Computed values

[GW (G₀W₀@PBEsol)] Na3As-type Li3P: theoretical lowest direct band-gap energy E_dir = 2.926 eV
[GW (G₀W₀@PBE)] alpha-quartz SiO2 (P3221), at 3 GPa: theoretical lowest direct band-gap energy E_dir = 9.467 eV [experiment: SiO2 (P42/mnm) at ambient pressure: optical gap = 8.75 eV (single crystal, 290 K, optical absorption threshold)]
[r²SCAN+D3(BJ)] anatase-type SnO2: theoretical lowest direct band-gap energy E_dir = 2.632 eV [experiment: SnO2 (P42/mnm): band gap = 3.5 eV (approximate)]
[GGA-PBE] clausthalite (PbSe): theoretical lowest direct band-gap energy E_dir = 0.420 eV [experiment: smallest direct gap = 0.29 eV (rocksalt, 300 K)]
[HSE06@PBE] Cs1 F1 La1 N1 (R3m), under uniaxial strain of -3% in the [11-20] direction: theoretical lowest direct band-gap energy E_dir = 2.456 eV
[B3LYP] ScN (P63mc), on the lattice of InN: theoretical lowest direct band-gap energy E_dir = 4.532 eV [experiment: unstrained ScN (rock-salt, Fm-3m): smallest direct gap = 2.1 eV]
[HSE] Cu1 Ga1 Mg4 O6 (P2/m): theoretical lowest direct band-gap energy E_dir = 2.312 eV
[DFT-LDA] MgSnO2 (P4mm): theoretical lowest direct band-gap energy E_dir = 1.891 eV
[r²SCAN] calcite-type CoCO3, under uniaxial strain of +3% in the [0001] direction: theoretical lowest direct band-gap energy E_dir = 1.744 eV
[HSE06@PBE] O5 Pd1 Se2 (C2/c), -3% equibiaxial strain in (010), other strain components zero: theoretical lowest direct band-gap energy E_dir = 2.402 eV
[HSE06@PBE] Ge1 O4 Sn3 (P21), -2% (010) biaxial strain: theoretical lowest direct band-gap energy E_dir = 2.149 eV
[PBE+D3(BJ)] beta-Ga2O3: theoretical lowest direct band-gap energy E_dir = 2.231 eV [experiment: smallest direct gap = 4.76 eV (β, monoclinic)]
[GW (G₀W₀@PBEsol)] wurtzite SiGe (P63mc): theoretical lowest direct band-gap energy E_dir = 0.947 eV
[PBE0] YSc2N3 (C2/m), +1.5% biaxial strain in the (001) plane, other dimensions held: theoretical lowest direct band-gap energy E_dir = 2.438 eV
[PW91] cubic PbHfO3 (Pm-3m), Pmmm initial structure: theoretical lowest direct band-gap energy E_dir = 2.484 eV [experiment: PbHfO3 (perovskite, Pbam): band gap = 3.4 eV (optical measurement)]
[HSE] Al1 Br1 P1 Rb1 (Cc), +1.5% equibiaxial strain in (100), other strain components zero: theoretical lowest direct band-gap energy E_dir = 2.832 eV
[GLLB-SC] As1 Ge1 Se1, 2D slab: theoretical lowest direct band-gap energy E_dir = 3.023 eV
[HSE06@PBE] As1 Bi1 K2 S6 Sn1 (P3), +3% equibiaxial strain in (0001), other strain components zero: theoretical lowest direct band-gap energy E_dir = 1.962 eV
[DFT-LDA] HgZnS2 (P63mc), +6.75% shear strain between [1-100] and [0001]: theoretical lowest direct band-gap energy E_dir = 0.156 eV
[GGA-PBE] Hf1 O4 Zr1 (Cmmm), 4 GPa: theoretical lowest direct band-gap energy E_dir = 3.793 eV
[vdW-DF] Pb1 S5 Sn4 (I4/mmm): theoretical lowest direct band-gap energy E_dir = 0.208 eV
[PBE0@PBE] cristobalite-type BAsO4 (I-4), +1% uniaxial strain along [110]: theoretical lowest direct band-gap energy E_dir = 7.487 eV
[r²SCAN] O3 Si1 Zn1 (Pnma): theoretical lowest direct band-gap energy E_dir = 4.510 eV
[r²SCAN] Ba1 O6 Sr1 Zr2 (Pmm2), under uniaxial strain of -1.5% in the [010] direction: theoretical lowest direct band-gap energy E_dir = 4.175 eV
[PBE0@PBE] vacancy-ordered double perovskite Cs2TeI6, [110]–[001] shear strain: +3.6%: theoretical lowest direct band-gap energy E_dir = 2.728 eV
[mBJ] O6 Pb2 Sn1 Zr1 (Fm-3m), 7.5 GPa: theoretical lowest direct band-gap energy E_dir = 3.732 eV
[HSE] tetragonal PbTiO3 (P4mm): theoretical lowest direct band-gap energy E_dir = 3.554 eV
[GW (G₀W₀@PBE)] tetragonal ZrOS (P4/nmm), +2% biaxial strain in the (001) plane: theoretical lowest direct band-gap energy E_dir = 1.956 eV
[r²SCANh] S2 Sb1 Tl1 (R-3m): theoretical lowest direct band-gap energy E_dir = 0.689 eV [experiment: S2 Sb1 Tl1 (P-1): smallest direct gap = 1.69 eV (300 K, reflectivity)]
[GGA-PBE] SnGeO4 (Cmmm), -1.5% biaxial strain in the (010) plane: theoretical lowest direct band-gap energy E_dir = 1.006 eV
[optB88-vdW] F4 Ge1 (I4/mmm), 2 GPa: theoretical lowest direct band-gap energy E_dir = 4.247 eV
[GGA-PBEsol] Mo1 O6 W1 (P4mm), +2.4% equibiaxial strain in (110), other strain components zero (remark: doubtful: the cells may differ in a second way, such as a distortion that only some of them made, so their differences needn't come from the stated change): theoretical lowest direct band-gap energy E_dir = 0.481 eV